Task: estimate the DFT (PBEsol) result for trigonal barium disilicide.
Answer: atomic volume 24.6 Å^3/atom
Measurements on BaSi2 (P-3m1) find a volume of 25.20 Å³/atom (diffraction).

Task: estimate the PET-MAD-S 1.6+D3(BJ) (machine-learned potential) result for V2O5 [P-1] (+2% biaxial strain in the (100) plane).
Answer: atomic volume 12.9 Å^3/atom
In the lab, unstrained V2O5 (Pmmn) shows a volume of 12.91 Å³/atom (diffraction).

Q: What does PET-MAD-S 1.6 (machine-learned potential) give for ordered In0.75Ga0.25Te [I422, tetragonal] ((001)-plane biaxial strain: +2.25%)?
A: The atomic volume is 33.2 Å^3/atom.

Q: What does HSE06 hybrid DFT give for ordered AlAs0.5Sb0.5 [P-4m2, tetragonal]?
A: The calculated band gap Eg is 1.43 eV.